First-principles data

DFT (r2SCAN) predicts that Sc3Si2 (P4/mbm, no. 127) has a bulk modulus B of 95 GPa.
DFT (r2SCAN) predicts that InSb3F18 (P-3c1, no. 165) has a magnetization M of 0.00 μ_B/atom.
hybrid DFT (HSE06) gives neutral v_S in Cd2SiS4 (I-42m, no. 121) (in the sulfur-rich limit) a formation energy E_f of 2.75 eV.
HSE06+D3 gives AlAsO3 (R-3) a computed energy gap of 5.09 eV.
r²SCAN+rVV10 predicts that the (0001) surface of CaSnSe2 (R-3m) has a surface energy σ of 0.37 J m⁻².
DFT (r2SCAN) gives LiNi3O4 (P-1, no. 2) (remark: the magnetic order is undecided) a maximum atomic magnetic moment μ_max of 1.61 Bohr magnetons, a saturation magnetisation μ_0M_s of 0.17 T, a magnitude of the spin polarisation P at the Fermi energy of 100 % and an energy of the lowest non-ferromagnetic order relative to the ferromagnetic state of -63 meV per magnetic atom.
hybrid DFT (HSE06) predicts that Sc2TeS2 (Immm, no. 71) has a computed direct band gap of 2.07 eV and a computed energy gap including spin-orbit interaction of 1.43 eV.
DFT (r2SCAN) predicts that W4B3 (C2/m, no. 12) has a modulus of elasticity in shear of 159 GPa and a modulus of elasticity in tension of 412 GPa.
DFT (r2SCAN) gives MgCoNi (Cmcm, no. 63) a cell volume per atom of 13.1 A^3/atom.
the study of adsorption in HSE06 (starting from r²SCAN's structures) gives the (10-14) surface of dolomite-type SrSn(BO3)2 (R-3) an E_ads of CO (HSE06) of -0.21 eV.
r²SCAN+rVV10 gives Cu16Cd7CoSn8Te16S16 (Fmm2, no. 42) a ρ of 5.62 g/cm3, a ΔE vs. competing phases of 63 meV atom⁻¹, a cohesive energy of the solid of 3.41 eV/atom and a DOS(E_F) of 0.00 per eV per atom.
DFT (r2SCAN) predicts that Li4ZnSi (P-3m1) has a modulus of elasticity in shear of 34 GPa and a modulus of elasticity in tension of 79 GPa.
DFT (r2SCAN) gives the (114) surface of Sr4Hg3Sb (I4/mmm) a work function of 2.84 eV.
In experiments on Mg3Si4O10(OH)2 (P-1), the formation enthalpy is -5915.9 kJ/mol, or -2.9197 eV/atom (298 K). r²SCAN+rVV10 predicts that Mg3Si4O10(OH)2 (P-1, no. 2) has an enthalpy of formation of -2.84 eV/atom.
r²SCAN+rVV10 gives Zr4GaC2 (Cmcm, no. 63) a modulus of elasticity in shear of 105 GPa and a modulus of elasticity in tension of 259 GPa.
r²SCAN+rVV10 predicts that AgCd3(H2PO3)8·4H2O (P1, no. 1) has a computed energy gap of 1.04 eV.
r²SCAN+rVV10 gives the (0001) surface of YRh2 (P63/mmc, no. 194) a surface energy σ of 2.16 J m⁻².
DFT (r2SCAN) predicts that CoRh3Al10 (P63/mmc) has a bulk modulus B of 143 GPa.
DFT (r2SCAN) gives Hg3CdSe4 (Pmn21, no. 31) a bulk modulus B of 50 GPa.
As measured, ZnSe (F-43m) has a shear modulus of 29.1 GPa and a Young's modulus of 70.3 GPa. r²SCAN+rVV10 gives zinc selenide (ZnSe) (P63mc, no. 186) a modulus of elasticity in shear of 30 GPa and a modulus of elasticity in tension of 78 GPa.
DFT (r2SCAN) predicts that Ag2Al2Se3S (C2) has an enthalpy of formation of -0.78 eV/atom.
r²SCAN+rVV10 gives the (010) surface of CuAuTe4 (P2/c, no. 13) a surface energy σ of 0.39 J m⁻².
DFT (r2SCAN) gives Ti2Zn2Al (P4/m, no. 83) a modulus of elasticity in shear of 59 GPa and a modulus of elasticity in tension of 151 GPa.
r²SCAN+U predicts that Ba2MnO4 (I4/mmm, no. 139) has a maximum atomic magnetic moment μ_max of 2.62 Bohr magnetons, a saturation magnetisation μ_0M_s of 0.00 T and an energy of the lowest non-ferromagnetic order relative to the ferromagnetic state of -27 meV per magnetic atom.